Calculated properties

* CdPb3SSe3 (#44), biaxial ε∥ = -1%, (001) plane: r2SCAN+rVV10 (remark: without LO-TO splitting) top optical phonon 216 cm-1
* Mo5V3 (#123): DFT (r2SCAN) lowest optical phonon at the zone centre (negative if imaginary) 67.65 cm⁻¹
* Ga3P2As (P3m1), -2.25% biaxial strain in the (0001) plane: DFT (PBEsol) lowest optical phonon at the zone centre (negative if imaginary) 60.66 cm⁻¹, mean lattice thermal conductivity at 300 K 40.53 W/(m K), lattice thermal conductivity across the c axis at 300 K 44.05 W/(m K), lattice thermal conductivity along the c axis at 300 K 33.49 W/(m K), mean lattice thermal conductivity at 300 K with a single isotope of each element 41.99 W/(m K)
* Zn2Ag2MgSr (#164): hybrid DFT (HSE06) computed band gap 0.00 eV
* Ba2AuP (R3m): PET-OMAD-S (machine-learned potential) elastic constant C44 16.55 GPa, Poisson's ratio (Hill average) 0.311, longitudinal speed of sound in a polycrystal 2.719 km/s, transverse speed of sound in a polycrystal 1.423 km/s, elastic Debye temperature 144.8 K
* Cu8NbTaTi2 (#12), (010) in-plane biaxial strain of +2%, no out-of-plane cell relaxation: DFT (PBEsol) density of states within about 0.4 eV of the Fermi level 0.456 states/eV per atom, energy relative to the unstrained cell 13.13 meV/atom, mean in-plane stress, positive in tension 7.711 GPa
* zinc blende gallium nitride, +2.25% uniaxial strain parallel to [111]: DFT (PBEsol) lowest optical phonon at the zone centre (negative if imaginary) 513.1 cm⁻¹, mean lattice thermal conductivity at 300 K 185.7 W/(m K), lattice thermal conductivity across the c axis at 300 K 189.2 W/(m K), lattice thermal conductivity along the c axis at 300 K 178.7 W/(m K), mean lattice thermal conductivity at 300 K with a single isotope of each element 256.4 W/(m K); vs experimental value: GaN (P63mc): thermal conductivity = 2 W/(cm K) (single crystal, 1e+18 carriers per cm³, in the basal plane, 298 K, n-type, laser flash); unstrained GaN (P63mc): thermal conductivity = 200 W/(m K) (along c); unstrained GaN (wurtzite, P63mc): thermal conductivity = 2.3 W/(cm K) (298 K)
* LaSc2Ga3 (P4/mmm), -1.6% biaxial strain in the (001) plane: DFT (r2SCAN) strain normal to the (001) plane 1.610 %
* SnP (C2/m): r2SCAN+rVV10 mean distance from P to its 3 nearest neighbours 2.554 Å
* PdNiMnS6 (#149): rVV10 (remark: not the ground state; doubtful: it relaxed to a cell whose proportions differ from the given one's by over 8%) elastic constant C44 15.67 GPa, largest spin moment on one atom 2.664 μB, Poisson's ratio (Hill average) 0.283
* Al2CuSe4 (#121): r2SCAN+D3(BJ) density of states within about 0.2 eV of the Fermi level 0.572 states/eV per atom
* PtSeSO8 (#8), biaxial ε∥ = -1.6%, (010) plane: rVV10 lowest optical phonon at the zone centre (negative if imaginary) 67.66 cm⁻¹
* Pd2Ti (#139): AM05 lowest optical phonon at the zone centre (negative if imaginary) 143.8 cm⁻¹
* NaIF2 (#194): DFT (r2SCAN) (remark: without LO-TO splitting) top optical phonon 470 cm-1
* HfO2 (hafnium oxide) (#62): DFT (PBEsol) (remark: doubtful: two programs disagree under PBEsol) energy of formation -3.54 eV/atom; vs experimental value: HfO2 (phase not stated): formation enthalpy = -1140 kJ/mol (298 K)
* B19 IrW, biaxial ε∥ = -2.25%, (010) plane: HSE12+SOC (remark: without LO-TO splitting) top optical phonon 215 cm-1
* ordered Zr0.5Ti0.5Se2 (#10): rVV10 volume 24.2 Å³/atom; vs experimental value: volume = 23.13 Å³/atom (diffraction)
* Sn3Zn7 (#12): hybrid DFT (HSE06) volume 19.7 Å³/atom
* Zn5CdS4Se2 (#156): Stillinger-Weber (force field) elastic constant C44 30.83 GPa, Poisson's ratio (Hill average) 0.317, longitudinal speed of sound in a polycrystal 5.197 km/s, transverse speed of sound in a polycrystal 2.693 km/s, elastic Debye temperature 322.2 K
* Zn5MgTe6 (#156): DD-PBE0+SOC computed band gap 1.87 eV
* CdNaClBr2 (#11): DFT (LDA) computed band gap 2.83 eV
* PbSn3O6 (#146): DFT (r2SCAN) (remark: doubtful: the cell and its end members may not have kept one structure) energy of mixing from Pb2O3 and Sn2O3 in the R-3 structure 141.1 meV/atom
* Si4C3Ge (#121): MN12-SX computed smallest direct gap 1.023 eV
* InSc2YN4 (#99): PBEsol on HSE06 bands with spin–orbit coupling (remark: doubtful) electron mobility at 300 K (along c) 0.314 cm²/(V s), electron mobility at 300 K (normal to the strained plane) 0.314 cm²/(V s), hole mobility at 300 K (along c) 11.28 cm²/(V s), hole mobility at 300 K (normal to the strained plane) 11.28 cm²/(V s)